Calculated properties

## Rb2(NO2)Cl (Amm2, orthorhombic)
r2SCAN+rVV10 results
formation energy per atom: -1.43 eV per atom

## Tm2NiPd3In2 (Pn-3m)
DFT-r2SCAN results
formation energy per atom: -0.78 eV per atom

## cubic perovskite RbHgF3 (Pm-3m)
DFT-r2SCAN results
formation energy per atom: -2.16 eV per atom

## KIr2P2 (I4/mmm, tetragonal)
DFT-PBEsol results
formation energy per atom: -0.64 eV per atom

## BiBr2Cl (Pnma, orthorhombic)
r2SCAN+rVV10 results
formation energy per atom: -0.92 eV per atom

## Bi4Br3 (P-31m, trigonal)
r2SCAN+rVV10 results
formation energy per atom: -0.42 eV per atom

## Tl5Se3 (R-3m, rhombohedral)
DFT-PBEsol results
formation energy per atom: -0.30 eV per atom

## KSCl5 (C2, monoclinic)
DFT-r2SCAN results
formation energy per atom: -0.77 eV per atom

## PbMoO4 (I4_1/amd, tetragonal)
DFT-r2SCAN results
formation energy per atom: -1.93 eV per atom
experiment: PbMoO4 (wulfenite, I41/a): formation enthalpy = -1051.9 kJ/mol, or -1.817 eV/atom (298.15 K)

## Cs2BeTiO4 (F-43m, cubic)
DFT-r2SCAN results
formation energy per atom: -2.66 eV per atom

## LaYB4C4 (P4/m, tetragonal)
DFT-r2SCAN results
formation energy per atom: -0.51 eV per atom

## Be2GeO4 (I-42d, tetragonal)
DFT-HSE06 results
formation energy per atom: -2.31 eV per atom

## ZnAl2SiP4 (Pmc21)
r2SCAN+rVV10 results
formation energy per atom: -0.55 eV per atom

## 2H-BaNiO3 (P63/mmc)
r2SCAN+U results
formation energy per atom: -1.88 eV per atom

## Pb3(CN2)S2 (C2/m, monoclinic)
r2SCAN+rVV10 results
formation energy per atom: -0.30 eV per atom

## As8O13 (R-3m)
r2SCAN+D4 results
formation energy per atom: -1.26 eV per atom

## CaNiZn2 (Cmcm, orthorhombic)
DFT-r2SCAN results
formation energy per atom: -0.27 eV per atom

## LaFe2P2 (I4/mmm, tetragonal)
DFT-PBE results
formation energy per atom: -1.00 eV per atom

## HfSiO4 (I4_1/amd, tetragonal)
r2SCAN+rVV10 results
formation energy per atom: -3.51 eV per atom
experiment: formation enthalpy = -2050 kJ/mol (powder, 298 K, drop solution calorimetry)

## Rb3TbF6 (P21/c)
DFT-r2SCAN results
formation energy per atom: -3.56 eV per atom

## AgBiP2S6 (P312, trigonal)
DFT-HSE06 results
formation energy per atom: -0.32 eV per atom

## NaRaF3 (Pm-3m, cubic)
r2SCAN+rVV10 results
formation energy per atom: -3.63 eV per atom

## LiCaCd (Pnma)
DFT-r2SCAN results
formation energy per atom: -0.24 eV per atom

## YSc2B2N3 (Cmmm)
DFT-PBEsol results
formation energy per atom: -1.48 eV per atom

## ScOI (Pmmn, orthorhombic)
rev-vdW-DF2 results
formation energy per atom: -2.65 eV per atom

## LaAuBi2 (P4/nmm, tetragonal)
DFT-r2SCAN results
formation energy per atom: -0.72 eV per atom

## LuThRh6 (Fm-3m)
DFT-PBEsol results
formation energy per atom: -0.59 eV per atom

## Lu2ThS (R-3m)
DFT-r2SCAN results
formation energy per atom: -1.01 eV per atom

## BaCeNi2Si2 (P-3m1)
DFT-PBE results
formation energy per atom: -0.54 eV per atom

## CsKHfCl6 (F-43m, cubic)
DFT-r2SCAN results
formation energy per atom: -2.29 eV per atom

## Ca2AuIn (Fm-3m, cubic)
DFT-PBE results
formation energy per atom: -0.58 eV per atom

## CsPd2As2 (C2/m, monoclinic)
r2SCAN+rVV10 results
formation energy per atom: -0.55 eV per atom